Simulation summary

Formula  Space group  Method  Remark  Formation energy from the elements [eV per atom]  lab value
KNO3  R3m  LDA  doubtful: it includes the strain energy of another functional's geometry  -1.30  KNO3 (Pnma): formation enthalpy = -493 kJ/mol, or -1.02 eV/atom (298 K)
Ca2AsSb2  Immm, orthorhombic  r2SCAN  -  -0.87  -
strontium orthogermanate  I4/mmm, tetragonal  RPA@r2SCAN  -  -2.73  -
Zr2TaSi2  P4/mbm, tetragonal  r2SCAN+SOC  doubtful: it includes the strain energy of another functional's geometry  -0.88  -
Fr2SbIBr4  I4mm, tetragonal  r2SCAN+SOC  -  -1.44  -
Y2RuAl  P4/mmm, tetragonal  PBEsol  -  -0.38  -
Hg3BeSe2Te2  Pmm2, orthorhombic  PET-OMat-S (machine-learned potential)  -  -0.22  -
TaZrS3Te  P3m1, trigonal  HSE06+D3(BJ)  -  -1.24  -
Rb3AuI2  Immm  SG4  -  -1.01  -
Ir2CuSn  Fm-3m  PET-OMat-S (machine-learned potential)  -  -0.01  -
Nb2W4Mo3  P-3m1, trigonal  r2SCAN+SOC  -  -0.03  -
L21 ZrPd2In  -  PBEsol  -  -0.73  -
TiHfMoSi6  P2  vdW-DF-cx  doubtful: it includes the strain energy of another functional's geometry  -0.57  -
Ni6SnSb  P-6m2, hexagonal  optPBE-vdW  -  -0.13  -
Cd4Hg4S7Se  P3m1, trigonal  r2SCAN  -  -0.51  -
Ni6Te3Se  R3, rhombohedral  PBEsol  -  -0.21  -
HSbS2  C2/m, monoclinic  LDA  -  -0.31  -
W8Al3B  P422, tetragonal  LAK  doubtful: it includes the strain energy of another functional's geometry  0.10  -
Pd2SiGeS6  Cm, monoclinic  optB88-vdW  -  -0.59  -
Cd3Mg3S2Se4  P3m1, trigonal  AM05  -  -0.90  -
Co2Fe7  P-31m, trigonal  PBEsol  -  0.07  -
MgYAlSi2  P3m1, trigonal  r2SCAN  -  -0.44  -
Ti2W3C5  Amm2, orthorhombic  AM05  doubtful: it includes the strain energy of another functional's geometry  -0.12  -
Al2Ni3In  R-3m  HSE06  doubtful: it includes the strain energy of another functional's geometry  -0.12  -
Ir5Co  P4/mmm, tetragonal  PET-OMat-S (machine-learned potential)  -  0.02  -
Zr6Ti4AgAu  I4/mmm, tetragonal  SCAN+rVV10  -  -0.13  -
lead(II) metavanadate  C2/m, monoclinic  HSE06  -  -2.17  PbV2O6 (Pnma): formation enthalpy = -1842 kJ/mol (room-temperature solution calorimetry)
AlZrCN  R3m, rhombohedral  OFR2  -  -0.93  -
In4SSe3Te2  R3m, rhombohedral  r2SCAN+D3(BJ)  -  -0.56  -
ZrPtGe  P-6m2  PBEsol  -  -1.00  -
PdNiAgIn2  P3m1  LDA  -  -0.24  -
indium orthoniobate  C2/m, monoclinic  PBEsol  -  -2.27  -